DFT results

Formula  Symmetry  System  Theory  Remark  Cell volume per atom [Å3/atom]  experiment
NiPd₅  P4/mmm, #123  -  SevenNet-0 (machine-learned potential)  -  14.7  -
Pt₃Ta₂  I4/mmm, #139  -  AM05  -  16.1  -
Mg4InNbO8  F-43m  -  GGA-PBEsol  -  11.4  -
Cd₃Mg₂S₅  R3m, #160  biaxially strained by +1.5% in the (0001) plane  AM05  -  24.8  -
Sc3Zn2Ga  P-3m1  -1.6% biaxial strain in the (0001) plane  HSEsol+SOC  -  17.7  -
AuSn  I4/mmm, #139  -  r²SCAN  -  23.2  AuSn (P63/mmc): volume = 22.35 Å³/atom (diffraction)
AlCGaO  Pmm2, #25  -  SevenNet-l3i5 (machine-learned potential)  -  12.0  -
Mo₂NbP₄Ta  Pmm2, #25  -  mBEEF  -  14.8  -
CaCuAsN  P4/nmm  -  BEEF-vdW  -  16.5  -
HfCoNiSi2  I-4m2  -  r²SCAN+rVV10  -  13.2  -
Ga3AlN3Sb  Amm2  -  HSE  -  14.6  -
TaVZr₂  R-3m, #166  -  SevenNet-l3i5 (machine-learned potential)  not the ground state  19.5  -
AgInScY  F-43m, #216  -  TPSS  -  23.1  -
Ge₃PbSi  Imm2, #44  uniaxial strain ∥ [010]: +1.5%  HSE  -  25.6  -
MgPbSn₂Te₄  P2/m, #10  biaxially strained by +3% in the (001) plane  PET-MAD-S 1.6 (machine-learned potential)  -  32.7  -
SiSrZn  I4₁md, #109  -  r²SCAN  -  23.6  -